Computed values

silicon dioxide (SiO2) [P6222], -0.8% axial strain in the [0001] direction by optB88-vdW => calculated VBM–CBM gap 6.33 eV; vs measured: unstrained SiO2 (quartz, P3121): band gap = 9.0 eV (approximate)
α-quartz GeO2 [P3121], +1.5% uniaxial strain along [1-100], other dimensions held by HSE => calculated VBM–CBM gap 5.50 eV; vs measured: unstrained GeO2 (hexagonal, quartz type, P3121): band gap = 6.6 eV
ScSb3Se4Te2, sheet, +3% uniaxial strain in its plane, at right angles to a shortest lattice vector by HSE => calculated VBM–CBM gap 1.34 eV
Al2B2P3Sb [R3m] by v2-sregTM => calculated VBM–CBM gap 0.65 eV
Rb2PbSb2 [Ibam] by DD-RSH-CAM => calculated VBM–CBM gap 1.01 eV
W3MoS8 [Imm2], (010)-plane biaxial strain: -1% by r2SCAN+D3(BJ) => calculated VBM–CBM gap 1.10 eV; vs measured: Mo0.25W0.75S2 (alloy, P63/mmc): optical gap = 1.9 eV (1 layer, reflectance contrast at room temperature)
K2Au2ZrTe4 [P2], C222 ordering, 50% unlike pairs by HSE => calculated VBM–CBM gap 1.35 eV
C20H10N4O2 [P-1], under 3 GPa pressure by r2SCAN+rVV10 => calculated VBM–CBM gap 1.19 eV